{"compound": "In3GaAl2N6", "space_group": "P3m1, #156", "system": "+1.5% biaxial strain in the (10-10) plane", "method": "DFT-r2SCAN", "calculated smallest direct gap [eV]": 0.430}
{"compound": "2H-SnS2", "space_group": "P-3m1", "system": "-1.2% biaxial strain in the (0001) plane", "method": "revPBE+D3(BJ)", "energy relative to the unstrained cell [meV/atom]": 2.931, "mean in-plane stress, positive in tension [GPa]": -1.858}
{"compound": "B2 RuTi", "method": "PET-MAD-S 1.6 (machine-learned potential)", "longitudinal speed of sound in a polycrystal [km/s]": 5.977, "transverse speed of sound in a polycrystal [km/s]": 3.475, "elastic Debye temperature [K]": 470.6}
{"compound": "InF3", "space_group": "Pm-3m", "method": "DFT-PBE", "static permittivity": 6}
{"compound": "cubic CsPbBr3", "method": "DFT-HSE06", "calculated band gap [eV]": 2.3}
{"compound": "NiAs-type PtPb", "method": "LAK", "volume [Å³ per atom]": 24, "lab value": "volume 21.49 Å³/atom (diffraction)"}
{"compound": "ScGaAl2O6", "space_group": "R3, #146", "method": "DFT-PBEsol", "energy of formation [eV per atom]": -2.9}
{"compound": "cinnabar-type HgSe", "system": "+2.25% biaxial strain in the (0001) plane", "method": "DFT (LDA)", "volume [Å³ per atom]": 25, "lab value": "unstrained HgSe (F-43m): volume 28.07 Å³/atom (diffraction)"}
{"compound": "CoPtCu6", "space_group": "P-6m2, #187", "system": "+1.5% biaxial strain in the (0001) plane, other dimensions held", "method": "DFT-PBE", "density of states within about 0.2 eV of the Fermi level [states/eV per atom]": 0.825, "spin polarisation near the Fermi level [%]": -61.94, "largest spin moment on one atom [μB]": 1.616, "mean in-plane stress, positive in tension [GPa]": 5.049}
{"compound": "ScBiAl2O6", "space_group": "R3, #146", "system": "+0.8% uniaxial strain along [0001]", "method": "MACE-MPA-0 (machine-learned potential)", "energy relative to the unstrained cell [meV/atom]": 0.410, "uniaxial stress, positive in tension [GPa]": 1.519}
{"compound": "Cu4In3GaO8", "space_group": "P2/m, #10", "method": "DFT-r2SCAN", "calculated band gap [eV]": 0.7}
{"compound": "cubic SrTiO3", "method": "GW (G₀W₀@LDA)", "calculated band gap [eV]": 3.3, "lab value": "band gap 3.2 eV (bulk)"}
{"compound": "Ni4GeSi3", "space_group": "Pm, #6", "system": "-2.4% biaxial strain in the (001) plane", "method": "PET-OMat-S (machine-learned potential)", "energy relative to the unstrained cell [meV/atom]": 10.83, "mean in-plane stress, positive in tension [GPa]": -5.930}
{"compound": "Ga2CS", "space_group": "P3m1, #156", "method": "PBE+D3(BJ)", "energy of formation [eV per atom]": -0.1}
{"compound": "SrZrNi4P4", "space_group": "C2/m, #12", "system": "-0.5% biaxial strain in the (100) plane", "method": "DFT-PBEsol", "volume [Å³ per atom]": 14}
{"compound": "BaAu2PbO4", "space_group": "C2/m", "system": "-0.75% biaxial strain in the (001) plane", "method": "DFT-PBE", "density of states within about 0.2 eV of the Fermi level [states/eV per atom]": 0.165, "energy relative to the unstrained cell [meV/atom]": 0.616, "mean in-plane stress, positive in tension [GPa]": -0.711}
{"compound": "WMoO6", "space_group": "P4mm, #99", "method": "DFT-r2SCAN", "calculated smallest direct gap [eV]": 0.346}
{"compound": "corundum-type Ti2O3", "system": "+0.5% uniaxial strain along [11-20]", "method": "DFT-PBE", "energy relative to the unstrained cell [meV/atom]": 0.149, "uniaxial stress, positive in tension [GPa]": 1.089}
{"compound": "Al2SeS", "space_group": "P-6m2, #187", "system": "-1.2% biaxial strain in the (0001) plane", "method": "HSE06@PBE", "calculated band gap [eV]": 2.1}
{"compound": "SbVC2", "space_group": "P63mc, #186", "method": "PET-OMat-S (machine-learned potential)", "shear modulus (Hill average) [GPa]": 38.20, "Young's modulus (Hill average) [GPa]": 102.5, "elastic constant C11 [GPa]": 199.8, "elastic constant C12 [GPa]": 103.9, "elastic constant C13 [GPa]": 66.93, "elastic constant C33 [GPa]": 132.3}
{"compound": "WSSe", "space_group": "P-3m1, #164", "system": "+2.4% uniaxial strain along [1-100]", "method": "optB88-vdW", "remark": "without LO-TO splitting", "top optical phonon [cm⁻¹]": 402, "lab value": "WSSe (Janus 2H-type monolayer, P3m1): highest zone-centre phonon 420 cm⁻¹ (monolayer, 298 K, Raman)"}
{"compound": "Bi3SbTe6", "system": "sheet", "method": "HSE06@PBE", "electron affinity [eV]": 4.1}
{"compound": "Li4VH4", "space_group": "I4/m, #87", "method": "DFT-r2SCAN", "remark": "not the ground state", "largest spin moment on one atom [μB]": 1.772}
{"compound": "NiPt", "space_group": "P3m1, #156", "system": "+1.6% biaxial strain in the (11-20) plane, other dimensions held", "method": "DFT-PBE", "net moment [μB per atom]": 0.5, "lab value": "unstrained Ni0.5Pt0.5 (alloy, Fm-3m): saturation moment per atom 0.22 μB (average moment per atom)"}